Computed values

## Cd2Ge3O8 (space group P4_332, no. 212)
G₀W₀@r2SCAN (with r2SCAN's spin-orbit coupling added) results
theoretical Eg^dir (G0W0+SOC): 4.19 eV
lowest direct bandgap relative to the fundamental bandgap (one-shot GW with spin-orbit interaction): 0.03 eV

## α-Li4Zn(PO4)2
r2SCAN+U results
bulk elastic modulus: 65 GPa

## Nd2Mn3CuGe4 (space group P-4m2, no. 115)
r2SCAN+DMFT at 600 K with a fixed double counting, paramagnetic, with an assumed rate for phonons results
ρ(T = 600 K) calculated within DMFT: 269 micro-ohm cm
S (DMFT, 600 K): 2.8 μV/K

## CaFe2O4-type strontium yttrate
DFT-HSE06 results
theoretical band gap Eg: 5.3 eV
experiment: band gap 6.1 eV (vacuum-ultraviolet reflectance)

## ScHfSn (space group P4/nmm, no. 129)
DFT-r2SCAN results
bulk elastic modulus: 88 GPa

## Y2RhSi (space group Amm2, no. 38)
linear response in r2SCAN results
electron-phonon coupling parameter λel-ph: 0.55

## AgHg2AlSe4 (space group I-42m)
r2SCAN+rVV10 results
elastic shear modulus: 14 GPa
Young's modulus E: 39 GPa

## (11-20)-oriented GaAl2P3 surface (space group P3m1, no. 156)
DFT-r2SCAN results
surface energy γ: 1.0 J/m2

## Tl3SiTe3 (space group P-1, no. 2)
DD-r2SCANH with spin-orbit coupling results
theoretical band gap Eg: 1.4 eV

## ordered Mg0.5Cd0.5Se (space group P-4m2, no. 115)
AMSET without the carriers' screening of phonons (r2SCAN's bands fitted to HSE06's, with spin-orbit coupling) results
relative contribution of polar optical phonons to electron scattering in the pure crystal at 900 K: 96 %
n-type power factor anisotropy at 900 K (AMSET, best-axis peak over worst-axis value at the same doping): 1.1
(S²σ)_max along the best-performing axis (n-type, T = 900 K, AMSET): 4.0 μW/(cm K²)
electron conductivity σn at 900 K (10¹⁹ electrons/cm³, AMSET): 66 S/cm
electron mobility at n = 10¹⁹ cm⁻³ and 900 K (AMSET): 41 cm2/V·s

## HfN (hafnium mononitride) (space group P6_3/mmc, no. 194)
DFT-r2SCAN results
width of the transparency window above the lowest plasmon: 0.00 eV
width of the spectral range with hyperbolic behavior: 0.00 eV
C*ab: 8
L*: 85
red–green coordinate a*: 0.00
b* component in CIE L*a*b* color space: 8

## Hf3SnN (space group Cmcm, no. 63)
DFT-r2SCAN results
electron mean free path–resistivity product λρ_0: 18.2 10⁻¹⁶ Ω m²
minimum ρλ over the transport axes: 10.0 10⁻¹⁶ Ω m²
worst-axis ρλ product: 37.5 10⁻¹⁶ Ω m²
current spin polarization P (majority minus minority): 0.00 %

## In2Sn3Bi2 (space group Pnnm)
r2SCAN, intrinsic part, bands filled at 300 K results
r2SCAN spin Hall conductivity with spin polarization parallel to the spin current: 222 ħ/e S/cm
spin-Hall conductivity (SHC) at the r²SCAN level: 764 ħ/e S/cm

## Y3Ru2Cu (space group P4/mmm, no. 123)
r2SCAN, harmonic results
r2SCAN wavenumber of the lowest Γ-point optical phonon (negative when imaginary): 69 cm⁻¹
frequency of the top phonon branch at Γ at the r2SCAN level, ignoring LO-TO splitting: 207 cm⁻¹
lowest cell-doubling phonon frequency (r2SCAN, negative if imaginary): 36 cm⁻¹
wavenumber of the largest imaginary mode at the r²SCAN level (written as negative, 0 if absent): 0 cm⁻¹
r²SCAN maximum phonon frequency ω_max: 216 cm⁻¹
average phonon frequency ⟨ω⟩ calculated with r2SCAN: 131 cm⁻¹

## KC2O2N5 (space group P-1, no. 2)
DFT-HSE06 results
theoretical band gap Eg: 3.4 eV

## zircon-type ZrSiO4
PBE0 results
ε_inf: 3.66
frequency of the softest optical mode at the Brillouin-zone center: 146 cm⁻¹
wavenumber of the highest vibrational mode at the Brillouin zone center with TO–LO splitting: 1111 cm⁻¹
experiment: electronic permittivity 3.84 (zircon, at optical frequencies, approximate)

## B2 ScZn
DFT-PBEsol results
average volume per atom: 18 Å³ per atom
experiment: volume 18.80 Å³/atom (diffraction)

## chalcopyrite magnesium germanium diphosphide
Boltzmann equation in the hybrid HSE06 results
relative weight of the Wigner coherence term in κ_lat at 300 K (BTE with the HSE06 hybrid functional): 0.88 %
max-to-min anisotropy ratio of the phonon thermal conductivity at 300 K from HSE06 BTE calculations: 1.14
smallest eigenvalue of κ_lat (HSE06, phonon BTE, T = 300 K): 23.18 W m-1 K-1
average fractional linewidth Γ/ω at T = 300 K from the HSE06 phonon BTE: 0.67 %
directionally averaged HSE06 κL at 300 K: 24.23 W m-1 K-1

## Cu2GaBS4 (space group I-4, no. 82)
DFT-HSE06 results
remark: without LO-TO splitting
highest-frequency Γ mode without LO–TO splitting: 637 cm⁻¹

## (211)-oriented antiperovskite La3SnN surface
DFT-r2SCAN results
surface energy γ: 0.9 J/m2

## ZnMnO3 (space group R-3, no. 148)
DFT-r2SCAN results
enthalpy of formation: -1.9 eV atom⁻¹

## (11-20)-oriented theta-dinickel silicide surface (space group P6_3/mmc, no. 194), no spin
DFT-PBEsol results
vacuum work function: 5.1 eV
experiment: Ni2Si (Pnma): work function 4.94 eV

## Ta2Au (space group Fmmm, no. 69)
DFT-r2SCAN results
theoretical band gap Eg: 0.0 eV

## Nb13In3 (space group Fm-3)
DFT-r2SCAN results
enthalpy of formation: -0.1 eV atom⁻¹